Calculations on Ca3Ge (Cmcm) with DFT-r2SCAN yield a states at Fermi level of 0.21 per eV per atom and an unenhanced Sommerfeld coefficient of 1.96 mJ/(mol K²).
Calculations on Cl on O's site in CaZnO2 (Pna21) (site 4a at 0.1 0.14 0.45, in the growth that favours it most) with r2SCAN with HSE06 band edges yield a formation energy with Fermi level in mid gap of -0.03 eV.
Calculations on Ni4Co11 (P42/mnm) with r2SCAN + spin-orbit coupling yield an orbital moments (spins along c, Ni) of 0.037 μB.
With r2SCAN+rVV10, we obtain for GaHg2CuSe4 (I-42m) a quadrupole coupling size (Hg) of 86.5 MHz and a highest NQR line (Hg) of 43.3 MHz.
With r2SCAN with HSE06 band edges, we obtain for Ba on the Ni site (Ba_Ni) in hexagonal perovskite barium nickelate (remark: further charges may be stable) a transition level above valence band (+2/+1) of 1.55 eV and a transition level below conduction band (+2/+1) of 1.70 eV.
With r2SCAN + spin-orbit coupling, we obtain for MnCaF6 (C2/m) a magnetic anisotropy constant of 0.0012 MJ/m³ and a magnetic anisotropy energy of 0.0009 meV per magnetic atom.
With DFT-r2SCAN, we obtain for IrRhCrMo (Pmmm) a spin wave stiffness of 1820 meV Å² and an exchange stiffness of 21 pJ/m.
Calculations on SnY2C (R-3m) with DFT-r2SCAN yield a daylight through a 10 nm film of 33 %.
Calculations on n-type carriers in Ba3Si2P4 (C2/c) with HSE06 + spin-orbit coupling yield a highest power factor over relaxation time (with a coefficient of at least 100 microvolt per K, 600 K) of 24 ×10¹⁰ W/(m K² s).
With DFT-HSE06, we obtain for a Ge vacancy (V_Ge) in AgGeSiP3 (Cm) a transition level above valence band (-1/-2) of 0.18 eV and a transition level below conduction band (-1/-2) of 0.13 eV.
In the lab, CoTi (Pm-3m) shows a formation enthalpy of -0.428 eV/atom (298 K, direct synthesis calorimetry). With BEEF-vdW, we obtain for CsCl-type CoTi a formation energy of -0.39 eV per atom.
With r2SCAN+rVV10, we obtain for RbCuHgCl4 (P21/m) a field gradient Vzz (Hg) of -32.9 ×10²¹ V/m², a field gradient's asymmetry (Hg) of 0.04, a quadrupole coupling size (Hg) of 308 MHz and a highest NQR line (Hg) of 154 MHz.
With DFT-r2SCAN, we obtain for the 193Ir Mössbauer effect in PdIrV2 (Pmmn) a quadrupole splitting (Ir) of 0.52 mm/s, a field gradient Vzz (Ir) of 3.12 ×10²¹ V/m² and a field gradient's asymmetry (Ir) of 0.66.
Calculations on PtRhCrV (I-4m2) with r2SCAN + spin-orbit coupling yield a magnetic anisotropy constant of -1.44 MJ/m³ and a magnetic anisotropy energy of -0.25 meV per magnetic atom.
Calculations on Cs2PtTeO6 (P-3m1) (at 300 K) with DFT-r2SCAN yield a tunnelling percent of conductivity of 2.
With DFT-r2SCAN, we obtain for CuPtNiTa (I-4m2) a field gradient Vzz (Pt) of -11.2 ×10²¹ V/m², a field gradient's asymmetry (Pt) of 0.00 and a field gradient Vzz (Cu) of 0.05 ×10²¹ V/m².